Calculated properties

* brownmillerite barium indate: HSE06@PBE computed band gap 2.3 eV; vs measured: optical gap 2.94 eV (at an unstated temperature, by diffuse reflectance spectroscopy, on a polycrystal)
* trigonal ordered HfS<sub>1.2</sub>Se<sub>0.8</sub> (P-3m1), P-3m1 order with 10% unlike pairs: LDA (remark: doubtful: the gap is so narrow that the bands may be crossed or inverted) computed band gap 0.0 eV; vs measured: HfS1.2Se0.8 (alloy, CdI2-type layered hexagonal, P-3m1): band gap 1.66 eV (300 K, optical absorption)